With hybrid DFT (HSE06), we obtain for Cd substituting for Al (site 2 of 2) in Ti12NiAl3 (space group P4/mmm) (1 in 6) an electronic DOS in a window of about ±0.4 eV centered on the Fermi energy of 0.856 states/eV per atom.
Calculations on the neutral point defect V_Si in Zr2ZnSi (space group Amm2) (28-atom supercell) with DFT (r2SCAN) yield an electronic DOS in a window of about ±0.4 eV centered on the Fermi energy of 0.704 states/eV per atom.
Calculations on the neutral point defect Al_Cu (site 2 of 2) in Ti2RhPtCu2Al2 (space group P-4m2) (32-atom supercell) with HSE03 yield an electronic DOS in a window of about ±0.4 eV centered on the Fermi energy of 0.393 states/eV per atom.
Calculations on Zr7TaC4N4 (space group Pm) with HSE03 yield an electronic DOS in a window of about ±0.4 eV centered on the Fermi energy of 0.257 states/eV per atom.
Calculations on CoPdNi2 (space group I-4m2) with DFT (PBEsol) yield an electronic DOS in a window of about ±0.4 eV centered on the Fermi energy of 1.315 states/eV per atom, a spin polarization ratio near the Fermi energy of -63.41 % and a largest on-site spin moment of 1.834 μB.
Calculations on the neutral point defect V_Ag (9-fold site) in Mg6YAg4 (space group P-6m2) (33-atom supercell) with DFT (LDA) yield an electronic DOS in a window of about ±0.4 eV centered on the Fermi energy of 0.446 states/eV per atom.
With DFT (PBEsol), we obtain for the neutral point defect V_In (site 1 of 3) in PtIn6 (space group P4/mmm) (28-atom supercell) an electronic DOS in a window of about ±0.4 eV centered on the Fermi energy of 0.457 states/eV per atom.
With HSE12s, we obtain for Cu substituting for Rh (next to 4 Rh, 8 Ti and 2 V) in Ti6VRh5 (space group C2/m) (1 in 15) an electronic DOS in a window of about ±0.4 eV centered on the Fermi energy of 0.503 states/eV per atom.
With DFT (r2SCAN), we obtain for a neutral Mg-on-Zr antisite (12-fold site) in MgZr6Bi2 (space group P31m) (27-atom cell) an electronic DOS in a window of about ±0.4 eV centered on the Fermi energy of 0.733 states/eV per atom.
With HSE03, we obtain for the neutral point defect V_Ga in Hf2GaN (space group R3m) (28-atom supercell) an electronic DOS in a window of about ±0.4 eV centered on the Fermi energy of 0.382 states/eV per atom.
Calculations on the neutral point defect V_Cu in ScNi4Cu (space group F-43m) (24-atom supercell) with OFR2 yield an electronic DOS in a window of about ±0.4 eV centered on the Fermi energy of 0.942 states/eV per atom.
Calculations on the point defect Sc_Zr in C15 ZrMo2 (space group Fd-3m) (substituted fraction x = 1/8) with OFR2 yield an electronic DOS in a window of about ±0.4 eV centered on the Fermi energy of 0.672 states/eV per atom.
With AM05, we obtain for Ag2Ga2Te3Se (space group Fmm2) an electronic DOS in a window of about ±0.4 eV centered on the Fermi energy of 0.138 states/eV per atom and a mixing enthalpy with respect to P-4m2 AgGaTe2 and P-4m2 AgGaSe2 of 7.404 meV atom⁻¹.
With DFT (PBEsol), we obtain for the neutral point defect V_Ga in Sr2AgGa (space group P21/m) (32-atom supercell) an electronic DOS in a window of about ±0.4 eV centered on the Fermi energy of 0.745 states/eV per atom.
Calculations on the neutral point defect V_Se (site 7 of 7) in Hf4Se7Te (space group P3m1) (36-atom supercell) with optB88-vdW yield an electronic DOS in a window of about ±0.4 eV centered on the Fermi energy of 0.322 states/eV per atom.
Calculations on the point defect Y_Sr in SrPdIn4 (space group P21/m) (substituted fraction x = 1/4) with DFT (PBEsol) yield an electronic DOS in a window of about ±0.4 eV centered on the Fermi energy of 0.366 states/eV per atom.
With DFT (r2SCAN), we obtain for Mn3SnC (space group Cmcm) an electronic DOS in a window of about ±0.4 eV centered on the Fermi energy of 0.485 states/eV per atom, a spin polarization ratio near the Fermi energy of -25.23 % and a largest on-site spin moment of 3.259 μB. As measured, Mn3SnC (cubic antiperovskite, Pm-3m) has an ordered moment of 2.5 μB (for Mn, 6 K, neutron powder diffraction).
Calculations on a neutral P vacancy (next to 4 Hf and 5 Ti) in HfTi3P2 (space group I4mm) (30-atom cell) with hybrid DFT (HSE06) yield an electronic DOS in a window of about ±0.4 eV centered on the Fermi energy of 0.492 states/eV per atom.
With MS-B86bl, we obtain for the neutral point defect C_i in Nb4AuZnC2 (space group P-6m2) (32-atom supercell) an electronic DOS in a window of about ±0.4 eV centered on the Fermi energy of 0.419 states/eV per atom.
With optPBE-vdW, we obtain for a neutral C-on-As antisite in Ti4C2AsP (space group P-6m2) (32-atom cell) an electronic DOS in a window of about ±0.4 eV centered on the Fermi energy of 0.547 states/eV per atom.
With DFT (PBEsol), we obtain for the neutral point defect Zr_Ta (site 1 of 3) in ZrTa5Mo6 (space group C2/m) (24-atom supercell) (remark: doubtful: it relaxed to a cell whose proportions differ from the given one's by over 8%) an electronic DOS in a window of about ±0.4 eV centered on the Fermi energy of 0.958 states/eV per atom.
With AM05, we obtain for LiAg4Cu (space group Amm2) an electronic DOS in a window of about ±0.4 eV centered on the Fermi energy of 0.286 states/eV per atom.
Calculations on the point defect Bi_Sn (site 1 of 2) in a sheet of Sn3Se4 (substituted fraction x = 1/12) with SCAN+rVV10 (remark: doubtful: the cells may differ in a second way, such as a distortion that only some of them made, so their differences needn't come from the stated change) yield an electronic DOS in a window of about ±0.4 eV centered on the Fermi energy of 0.404 states/eV per atom.
Calculations on Zr3TaS8 (space group R-3m) with DFT (LDA) yield an electronic DOS in a window of about ±0.4 eV centered on the Fermi energy of 0.329 states/eV per atom.
Calculations on CoPt9Ni2 (space group P4/mmm) with DFT (PBEsol) yield an electronic DOS in a window of about ±0.4 eV centered on the Fermi energy of 1.392 states/eV per atom, a spin polarization ratio near the Fermi energy of -30.60 % and a largest on-site spin moment of 1.999 μB.
With hybrid DFT (HSE06), we obtain for the neutral point defect V_Ag (site 1 of 3) in SrAg6Zn6 (space group C2/m) (26-atom supercell) an electronic DOS in a window of about ±0.4 eV centered on the Fermi energy of 0.305 states/eV per atom.
Calculations on the point defect Cd_Ca in CaMgY2Au4 (space group R-3m) (substituted fraction x = 1/4) with DFT (r2SCAN) yield an electronic DOS in a window of about ±0.4 eV centered on the Fermi energy of 0.507 states/eV per atom.
With DFT (r2SCAN), we obtain for the neutral point defect Pd_Ga in Pd4GaAl3 (space group R3) (32-atom supercell) an electronic DOS in a window of about ±0.4 eV centered on the Fermi energy of 0.344 states/eV per atom.
Calculations on A15 Mo3Ge with r2SCAN+D3(BJ) yield an electronic DOS in a window of about ±0.4 eV centered on the Fermi energy of 0.476 states/eV per atom.
With DFT (LDA), we obtain for the point defect Li_Mn in full-Heusler MnCo2Ge (substituted fraction x = 1/8) an electronic DOS in a window of about ±0.4 eV centered on the Fermi energy of 0.516 states/eV per atom, a spin polarization ratio near the Fermi energy of 41.69 %, a total spin magnetic moment of the cell of 34.04 μB and a largest on-site spin moment of 2.826 μB.
Calculations on the neutral point defect V_N (next to 1 Nb and 3 Ta) in Ta3NbC2N2 (space group P3m1) (32-atom supercell) with DFT (r2SCAN) yield an electronic DOS in a window of about ±0.4 eV centered on the Fermi energy of 0.445 states/eV per atom.
Calculations on a neutral P vacancy in InB4N4P (space group R3m) (40-atom cell) with TASK yield an electronic DOS in a window of about ±0.4 eV centered on the Fermi energy of 0.087 states/eV per atom.